According to r²SCAN, tetragonal HfIr₅Ga₂ (space group I4/mmm) has a bulk modulus of 274 GPa.
At the r2SCAN+rVV10 level, tetragonal IrNbMoO₆ (space group P4₂nm) shows a net moment of 0.00 μB/atom.
According to HSE, monoclinic CsSbSe₂ (space group P2₁/c) has a calculated least direct gap of 2.12 eV and a calculated band gap with spin-orbit coupling of 1.89 eV.
According to r2SCAN+rVV10, orthorhombic NOF (space group P2₁2₁2₁) has an energy of formation of -0.51 eV/atom.
According to r²SCAN, a (110) slab of cubic VRh₃ (space group Pm-3m) has a work function of 4.29 eV.
At the r²SCAN level, rhombohedral YHfN₂ (space group R-3m) shows a density of 9.49 g/cm³, an energy above competing phases of 42 meV/atom, a cohesive energy of 6.95 eV/atom and a states at Fermi level of 0.19 per eV per atom.
At the r²SCAN level, monoclinic Co₄Sc₃Cr₂V₃O₁₆ (space group P2₁) shows an energy of formation of -2.51 eV/atom.
At the a learned potential, on a structure that the potential relaxed and DFT didn't level, tetragonal IrInGa₂ (space group P4₂/mnm) shows a volume by a learned potential, on a structure that it relaxed and DFT didn't of 18.50 Å³ per atom, a formation energy by a learned potential, on a structure that it relaxed and DFT didn't of -0.312 eV per atom and an energy above rivals by a learned potential, on a structure that it relaxed and DFT didn't of 81 meV per atom.
According to HSE06, as a correction to r2SCAN+rVV10, the (001) surface of MnNbO5 (space group P4/n) has an ionisation energy by HSE06 of 9.54 eV and an electron affinity by HSE06 at the most stable face of 6.82 eV.
According to r2SCAN, from the Fermi surface, monoclinic W₂ReRh₃ (space group P2/m) has a mean plasma frequency of 5.84 eV.
According to HSE06+D3, CdTiO3 (space group Pnma) has a volume of 10.7 Å³/atom. As measured, CdTiO3 (Pna21) has a volume of 11.03 Å³/atom (diffraction).
According to r²SCAN, a (10-10) slab of rhombohedral TiTa₃Re₄ (space group R-3m) has a surface energy of 3.60 J/m2.
At the r²SCAN level, the (010) surface of NbRh5 (space group Cmmm) shows an adsorption energy of whole H2O in r2SCAN of -0.44 eV.
According to r²SCAN, monoclinic Ca₂PaN₃ (space group C2/c) has a density of 6.36 g/cm³, an energy above competing phases of -117 meV/atom and a cohesive energy of 5.83 eV/atom.
According to an optimally tuned hybrid (PBE-based, with a spin-orbit correction), monoclinic WAs₂S₂ (space group Pc) has a calculated excess of the least direct gap over the band gap, by the optimally tuned hybrid of 0.06 eV.
According to r2SCAN+rVV10, orthorhombic Ga₂P₂HCl (space group Pmn2₁) has a shear modulus of 15 GPa and a Young's modulus of 40 GPa.
According to r²SCAN, the (112) surface of Cu4O3 (space group I41/amd) (on: cation) has an adsorption energy of CO on a metal or metalloid ion of -1.49 eV, an adsorption energy of H2O on a metal or metalloid ion of -1.40 eV and an adsorption energy of CO on a metal or metalloid ion less that of H2O of -0.09 eV.
According to r²SCAN, a (11-1) slab of monoclinic Cu₄GeS₄ (space group P2₁/c) (remark: perhaps lowered by a distortion) has a surface energy of 0.34 J/m2.
According to HSE, orthorhombic AgZn₂InS₄ (space group Pmn2₁) has a calculated least direct gap of 2.27 eV, a density of 4.50 g/cm³ and an energy above competing phases of 13 meV/atom.
At the GGA-PBEsol level, a (110) slab of cubic LiRuAl₂ (space group Fm-3m) shows a work function of 4.31 eV.
According to PET-MAD, on structures that it relaxed and DFT didn't, a (114) slab of tetragonal HfZrO₄ (space group I4₁/a) (remark: on (114), next to O and Zr) has a barrier to splitting gaseous H2 by a learned potential, which relaxed the structures of 0.63 eV, a transition-state energy for splitting H2 by a learned potential, which relaxed the structures of 0.63 eV and an energy of H2's fragments side by side by a learned potential, which relaxed the structures of 0.56 eV.
According to r2SCAN+rVV10, RbLa7Al4Si4As2Te2 (space group R-3m) has an energy of formation of -1.12 eV/atom.
According to r²SCAN, monoclinic Lu₈O₁₁ (space group Cc) has a calculated band gap of 1.56 eV.
At the r²SCAN level, the (110) surface of CaCoSi2 (space group Pbcm) (no spin) shows a surface energy of 1.24 J/m2.